DFT-PBEsol gives ordered Mg0.6Hg0.4Te in R3m (pressure: 2 GPa) a volume per atom of 32.2 Å^3/atom.
DFT-PBEsol predicts that C4 Nb2 Ta1 V1 in Pmm2 has a volume per atom of 10.5 Å^3/atom.
DFT (r2SCAN) gives Al5 Ni4 Ti1 in P4/mmm a volume per atom of 12.6 Å^3/atom.
DFT (r2SCAN) gives ordered In0.2Ga0.8N in I-4 a volume per atom of 12.1 Å^3/atom.
PET-MAD-S 1.6 (machine-learned potential) predicts that Mo1 Pd1 V2 in P4/mmm has a volume per atom of 14.3 Å^3/atom.
PET-MAD-S 1.6 (machine-learned potential) gives Hf1 Ru1 Ti4 in P4/mmm a volume per atom of 17.3 Å^3/atom.
PBEsol+D3(BJ) gives CaMgZn2Al2 in P-3m1 a volume per atom of 18.5 Å^3/atom.
PET-OMat-S (machine-learned potential) gives Ca2 P2 S1 Sr2 in I4/mmm a volume per atom of 29.4 Å^3/atom.
TM predicts that epsilon-TaN in P-62m (under biaxial strain of +0.8% in the (0001) plane) has a volume per atom of 11.5 Å^3/atom. In the lab, unstrained TaN (P-62m) shows a volume of 11.34 Å³/atom (diffraction).
DFT (r2SCAN) predicts that C3 Nb1 V1 W1 in Imm2 has a volume per atom of 10.2 Å^3/atom.
DFT-PBEsol gives Ag3 Cl6 In2 Li1 in C2 a volume per atom of 23.6 Å^3/atom.
DFT-PBEsol predicts that B2 C1 O1 in I-42d (pressure: 5 GPa) has a volume per atom of 6.3 Å^3/atom.